Calculated properties

formula & symmetry & functional & result & observed \\
\hline
AsC$_2$SnV$_4$ & P$\bar{6}$m2 & r2SCAN meta-GGA & average volume per atom 12.6 Å³/atom & - \\
FeIrNbRu & Pmmm & r2SCAN meta-GGA & 400–700 nm absorption cross section per volume of a sphere in water in the small-particle limit 7.4 μm²/μm³; 700–1350 nm absorption cross section per volume of a sphere in water in the small-particle limit 3.8 μm²/μm³ & - \\
IrMgSi$_2$ & Cmcm & r2SCAN meta-GGA & n(Ir 5d) per atom summed over filled states 8.2; Ir 5d-band center vs. E$_F$ (occupied states) -3.92 eV; n(Si 3p) per atom summed over filled states 3.0; Si 3p-band center vs. E$_F$ (occupied states) -4.39 eV & - \\
Ca2Fe22O33 & P1 & r2SCAN+U & average volume per atom 11.1 Å³/atom & Ca2Fe22O33 (R32): volume 11.45 Å³/atom (diffraction) \\
CuLa$_2$Si$_3$Zn$_4$ & P$\bar{4}$m2 & r2SCAN meta-GGA & V$_{zz}$ at the La nucleus -6.12 ×10²¹ V/m²; electric field gradient asymmetry η at the lanthanum nucleus 0.76; magnitude of C$_Q$(La) 30.5 MHz; highest ν$_{NQR}$(La) 6.13 MHz; V$_{zz}$ at the Cu nucleus -3.83 ×10²¹ V/m²; electric field gradient asymmetry η at the copper nucleus 0.00 & - \\
F$_8$O$_5$Sb$_6$ & P1 & r2SCAN+rVV10 & average volume per atom 16.9 Å³/atom & - \\
P$_2$Pd$_7$Zn & I4/mmm & r2SCAN meta-GGA & plasma frequency ω$_p$ 4.71 eV; root mean square (RMS) electron velocity on the Fermi surface 5.95 ×10⁵ m/s; resistivity–mean free path product (ρλ) 14.8 ×10⁻¹⁶ Ω m²; ħω_p,min 4.47 eV; highest plasma frequency ω$_p$ in any direction 5.16 eV; resistivity–mean free path product along the best axis 12.8 ×10⁻¹⁶ Ω m² & - \\
Sr2SiS4 & Pnma & r2SCAN+rVV10 shifted to the HSE06 gap & a-axis refractive index at 589 nm 2.06; n (E ∥ b, λ = 589 nm) 2.06; refractive index n in the crystallographic c direction at λ = 589 nm 2.07 & - \\
Al$_2$Se$_5$Sn$_2$ & C2/m & r2SCAN+rVV10 & mean Bader basin volume V$_{Bader}$ of Al 6.8 Å3; mean Bader basin volume V$_{Bader}$ of Sn 26.1 Å3; mean Bader basin volume V$_{Bader}$ of Se 38.5 Å3 & - \\
Ga$_9$Rh$_2$Sr & P6/mmm & r2SCAN meta-GGA & shear modulus 44.4 GPa; Young's modulus E 113 GPa; Poisson's ratio σ 0.27; crystal density 6.90 g/cc; B 81.0 GPa; elastic anisotropy index Aᵁ 0.18 & - \\
rubidium triborate & C2/c & r2SCAN meta-GGA & nearest-neighbour B–O distance 1.37 angstrom; nearest-neighbour Rb–O distance 2.74 angstrom & - \\
O$_{24}$Rb$_4$Te$_3$V$_6$ & R$\bar{3}$c & r2SCAN shifted to the HSE06 gap & threshold energy for direct absorption of 1 per micrometer 4.05 eV; computed absorption threshold measured from the band-gap energy 0.02 eV; threshold energy for direct absorption of 10 per micrometer 4.53 eV; α at 589 nm (direct transitions only) 0.00 per μm; ideal solar conversion efficiency of a 0.5 micron thick PV cell without phonon-assisted absorption 0.0 % & - \\
BaCa$_3$Se$_4$ & P6$_3$/mmc & r2SCAN + SOC & spin splitting ΔE$_{VB}$ 0.00 meV; spin-splitting parameter α of the valence band 0.00 eV Å; magnitude of the conduction-band spin splitting 0.00 meV; conduction-band spin-splitting constant α 0.00 eV Å & - \\
CaZnAsI & R-3m & r2SCAN + SOC & Δ$_{SO}$ 0.33 eV; spin splitting ΔE$_{VB}$ 0.00 meV; spin-splitting parameter α of the valence band 0.00 eV Å; magnitude of the conduction-band spin splitting 0.00 meV; conduction-band spin-splitting constant α 0.00 eV Å & - \\
HfPdZr & P4/mmm & r2SCAN meta-GGA & computed energy band gap 0.00 eV & - \\
Br$_8$HgNp$_2$ & C2/m & r2SCAN+rVV10 & electron band mass 8.90 mₑ & - \\
Sb$_3$Sn & Pmm2 & r2SCAN+rVV10 & Fermi-level DOS projected onto Sn 5s orbitals (per eV per Sn atom) 0.16; Fermi-level DOS projected onto Sn 5p orbitals (per eV per Sn atom) 0.38; Fermi-level DOS projected onto Sb 5s orbitals (per eV per Sb atom) 0.044; Fermi-level DOS projected onto Sb 5p orbitals (per eV per Sb atom) 0.34 & - \\
Ba$_3$BiLaS$_6$ & R$\bar{3}$c & r2SCAN+rVV10 & V$_{zz}$ at the Ba nucleus -3.55 ×10²¹ V/m²; electric field gradient asymmetry η at the barium nucleus 0.84; magnitude of C$_Q$(Ba) 20.3 MHz; highest ν$_{NQR}$(Ba) 11.3 MHz; V$_{zz}$ at the La nucleus -12.4 ×10²¹ V/m²; electric field gradient asymmetry η at the lanthanum nucleus 0.00 & - \\
Na3Ba2YbBiSb2 & Amm2 & r2SCAN+rVV10 & density of states at the Fermi level with spin-orbit coupling 0.38 per eV per atom & - \\
C15 NbCo2 & Fd-3m & r2SCAN meta-GGA & shear modulus 87.8 GPa; Young's modulus E 231 GPa; Poisson's ratio σ 0.32; crystal density 8.99 g/cc; B 211 GPa; elastic anisotropy index Aᵁ 0.77 & Young's modulus 290 GPa (nanoindentation) \\
Ag$_2$In$_4$Y$_3$ & C2/m & r2SCAN meta-GGA & C11 124 GPa; C12 52.7 GPa; C13 35.9 GPa; C22 135 GPa; C23 47.0 GPa; C33 112 GPa & - \\
Au4InBiSb2 & I4/mmm & r2SCAN meta-GGA & V$_{zz}$ at the In nucleus -4.14 ×10²¹ V/m²; electric field gradient asymmetry η at the indium nucleus 0.00; magnitude of C$_Q$(In) 77.4 MHz; highest ν$_{NQR}$(In) 12.9 MHz; V$_{zz}$ at the Bi nucleus 17.9 ×10²¹ V/m²; electric field gradient asymmetry η at the bismuth nucleus 0.00 & - \\
CrSO4·5H2O & P-1 & r2SCAN+U+rVV10 & net magnetization 0.26 T & - \\
Ba5PdAu4 & P4/mmm & r2SCAN meta-GGA & computed band gap with SOC 0.00 eV & - \\